{"compound": "Fr3At2IBr3Cl3", "space_group": "Cm", "method": "M11", "calculated smallest valence-to-conduction band gap at the same k-point [eV]": 7.679}
{"compound": "NaAuBaTeSe", "space_group": "P2", "method": "DFT (LDA)", "remark": "doubtful: it includes the strain energy of another functional's geometry", "formation energy from the elements [eV atom⁻¹]": -1.04}
{"compound": "LiSe8", "space_group": "C2", "method": "HSE12s", "cell volume per atom [Å³/atom]": 29.0}
{"compound": "YInO3", "space_group": "P63cm", "method": "vdW-DF2", "formation energy from the elements [eV atom⁻¹]": -2.90}
{"compound": "NaAlTe2", "space_group": "P-3m1", "method": "DFT-r2SCAN", "mass density [g/cm3]": 4.688, "nearest-neighbor distance averaged over all atoms [Å]": 2.921, "lattice parameter a [Å]": 4.090, "c-axis length [Å]": 7.460, "mean distance d_avg of the 6 nearest atoms from the Al site [Å]": 2.823}
{"compound": "zirconium disulfide", "space_group": "R-3m", "method": "rVV10", "remark": "without LO-TO splitting", "top zone-centre optical mode [1/cm]": 311, "observed": "ZrS2 (P-3m1): highest zone-centre phonon 335 cm⁻¹ (Raman at room temperature)"}
{"compound": "RbLiCd3O4", "space_group": "Cm", "method": "revTPSS", "remark": "doubtful: it includes the strain energy of another functional's geometry", "formation energy from the elements [eV atom⁻¹]": -1.18}
{"compound": "ScIn2N3", "space_group": "Cmc21", "method": "DD-r2SCANH", "calculated band gap [eV]": 2.07}
{"compound": "Cd2HgZnSeS3", "space_group": "Pmm2", "method": "MACE-MPA-0 (machine-learned potential)", "shear sound speed (polycrystalline) [km s⁻¹]": 1.770, "ΘD (elastic) [K]": 200.6}
{"compound": "ZrCuGaAl", "space_group": "Pmmm", "method": "DFT (LDA)", "DOS within ~0.2 eV of EF [states/eV per atom]": 0.361, "avg. Fermi velocity vF [10⁵ m/s]": 5.694}
{"compound": "Sn3Pb3C4Ge2", "space_group": "Cm", "method": "DFT-r2SCAN", "mass density [g/cm3]": 7.699, "nearest-neighbor distance averaged over all atoms [Å]": 2.298, "lattice parameter a [Å]": 6.777, "cell parameter along the b axis [Å]": 11.74, "c-axis length [Å]": 6.777, "conventional-cell β [°]": 110.4}
{"compound": "stannite Cu2HgSiTe4", "space_group": "I-42m", "method": "DFT-HSE06", "calculated smallest valence-to-conduction band gap at the same k-point [eV]": 0.831}